Formula; Space group; Case; Theory; Volume per atom [A^3/atom]; measured
orthorhombic nickel monoaluminide (NiAl); Amm2; Pm before optimization; revPBE; 12.7; NiAl (Pm-3m): volume 11.96 Å³/atom (diffraction)
rhombohedral Cu2 Ir1 N6 Re1; R-3; under an applied pressure of 16 GPa; PET-OMat-S (machine-learned potential); 9.9; -
Pb2ZrTiO6; P4mm; -; PBE+U; 14.2; -
gallium monophosphide (GaP); -; -; PBEsol; 20.1; volume 20.24 Å³/atom (diffraction)
LaCo3Si2; P6/mmm; -; SevenNet-l3i5 (machine-learned potential); 14.6; -
rhombohedral B6 Mn3 Pr4; R-3m; -; PBE; 15.5; -
rocksalt zinc monoxide; Fm-3m; -; RPBE; 10.6; ZnO (P63mc): volume 11.90 Å³/atom (293 K, diffraction)
tetragonal Mo1 O12 W3; P4; under biaxial strain of +1% in the (001) plane; PET-OMAD-S (machine-learned potential); 13.8; -
HfZr2Ti3N6; Cm; -; MACE-MPA-0 (machine-learned potential); 10.9; -
rhombohedral N2 Nb1 Zr1; R-3m; -; PET-MAD-S 1.6 (machine-learned potential); 11.5; -
monoclinic C1 Ge1 Si6; Pm; under biaxial strain of -3% in the (001) plane; SevenNet-l3i5 (machine-learned potential); 17.5; -
CaF2-type nickel disilicide; -; -; r2SCAN; 13.0; volume 13.17 Å³/atom (diffraction)
hexagonal germanium(II) sulfide (GeS); P63mc; -; r2SCAN; 25.3; GeS (Pnma): volume 20.48 Å³/atom (diffraction)
Pr2PdO4; I4/mmm; -; CHGNet 0.3.0 (machine-learned potential); 14.9; -
monoclinic Ge4 Ni2 Pd1 Ti1; Pm; -; LDA; 14.5; -
monoclinic Ge1 O8 Si2 Sn1; P2/m; under biaxial strain of +0.75% in the (001) plane; rigid-ion Morse (force field); 9.5; -